Simulation summary

When CuBS2 in I-42d (-0.5% biaxial strain in the (001) plane) is calculated with GGA-PBEsol, the calculated bandgap energy is 1.67 eV. Experiment gives unstrained CuBS2 (I-42d) a band gap of 3.61 eV (powder, UV-Vis diffuse reflectance).
When Pt3PdGe4 (platinum palladium germanide) in Pm (-2% strain applied along the [010] axis) is calculated with RPBE, the calculated bandgap energy is 0.00 eV.
We ran r2SCAN+rVV10 on ditantalum pentoxide in Cmmm (+2% strain applied along the [010] axis) and found that its calculated bandgap energy is 2.66 eV. In the lab, unstrained Ta2O5 (phase not stated) shows a band gap of 3.85 eV (crystalline).
We ran HSE06 on HgSnS2 (mercury tin sulfide) in P4/mmm and found that its calculated bandgap energy is 0.00 eV.
When LaScAl2O6 (lanthanum scandium aluminum oxide) in Imm2 is calculated with rSCAN, the calculated bandgap energy is 4.20 eV.
We ran SCAN on W2MoCrC4 (tungsten molybdenum chromium carbide) in Cm and found that its calculated bandgap energy is 0.00 eV.
When Li4In3GaSe8 in R3m is calculated with PBE0@PBE, the calculated bandgap energy is 1.61 eV.
When InSb in Immm is calculated with HSE06+D4, the calculated bandgap energy is 0.00 eV. Experiment gives InSb (sphalerite, F-43m) a band gap of 0.17 eV (300 K, direct).